Calculated properties

LiSiC in P63/mmc, hexagonal by HSE06 hybrid DFT -> calculated band-gap energy 0.0 eV
Sb(BO3)(TeO3) in P3 by DD-RSH-CAM with spin-orbit coupling -> calculated band-gap energy 5.3 eV
Ba6IrAu in C2 by r2SCAN meta-GGA -> calculated band-gap energy 0.0 eV
FeRbO2 in P212121, orthorhombic by r2SCAN+U -> calculated band-gap energy 3.6 eV
CuAl3Sb2Te2 in P-4m2 by HSE06 hybrid DFT -> calculated band-gap energy 1.6 eV
Ir3Pa3Sb4 in I-43d, cubic by r2SCAN meta-GGA -> calculated band-gap energy 0.5 eV
SnBaF6 in R-3, rhombohedral by HSE06 hybrid DFT -> calculated band-gap energy 7.8 eV
BiSbSe3 in R3m by HSE06 hybrid DFT -> calculated band-gap energy 0.6 eV
Cs2TlCuVTe4 in P212121 by HSE06 hybrid DFT -> calculated band-gap energy 1.4 eV
Sn2ZrO6 in Cmmm, orthorhombic by HSE06 hybrid DFT -> calculated band-gap energy 3.3 eV
CHB in P4/nmm, tetragonal by HSE06 hybrid DFT -> calculated band-gap energy 2.3 eV
La2ScAlO6 in P21/c by HSE06 hybrid DFT -> calculated band-gap energy 5.9 eV
YMg2 in Fd-3m by r2SCAN meta-GGA -> calculated band-gap energy 0.0 eV
antifluorite Mg2Sn in Fm-3m by HSE06 hybrid DFT -> calculated band-gap energy 0.2 eV; vs measured: band gap = 0.35 eV (antifluorite, 0 K)
MoWSe2S2 in P-6m2, hexagonal by HSE06 hybrid DFT -> calculated band-gap energy 1.2 eV; vs measured: MoWSe2S2 (alloy, P63/mmc): optical gap = 1.74 eV (nanostructure, UV-Vis absorbance)
Zr8Re in P-6m2 by r2SCAN meta-GGA -> calculated band-gap energy 0.0 eV
Ca2O2F2 in C2/m, monoclinic by HSE06 hybrid DFT -> calculated band-gap energy 5.8 eV
CaLi2Si4S4 in P-3m1, trigonal by HSEsol -> calculated band-gap energy 1.5 eV
BeSiS3 in I-42d, tetragonal by HSE06 hybrid DFT -> calculated band-gap energy 3.7 eV
Cu2O3 in I-4m2, tetragonal by HSE06 hybrid DFT -> calculated band-gap energy 0.2 eV
Na2BaMo2O8 in C2/c by HSE06 hybrid DFT -> calculated band-gap energy 5.7 eV
SnPbNaSbO6 in R3, rhombohedral by r2SCAN+rVV10 -> calculated band-gap energy 1.5 eV
Mg2PbO4 in Imma, orthorhombic by G0W0 with spin-orbit coupling -> calculated band-gap energy 3.1 eV
CuPdCl4 in Pbam by HSE06 hybrid DFT -> calculated band-gap energy 2.6 eV
TcGe in P213, cubic by r2SCAN meta-GGA -> calculated band-gap energy 0.0 eV
CaCu2Ga in Pnma by r2SCAN meta-GGA -> calculated band-gap energy 0.0 eV
Ga2In2GeO5N2 in P63mc, hexagonal by HSE06 hybrid DFT -> calculated band-gap energy 2.5 eV
K2Hf3O8 in P21/m, monoclinic by r2SCAN0 -> calculated band-gap energy 5.2 eV
Hf3TiN4 in I4/mmm by DFT (PBEsol) -> calculated band-gap energy 0.0 eV
Sn3CuTaHf4 in P-31m, trigonal by r2SCAN meta-GGA -> calculated band-gap energy 0.0 eV
AlGeTe in R-3m by r2SCAN+rVV10 -> calculated band-gap energy 0.9 eV
SnTiTl4O6 in P-1, triclinic by r2SCAN+U -> calculated band-gap energy 1.5 eV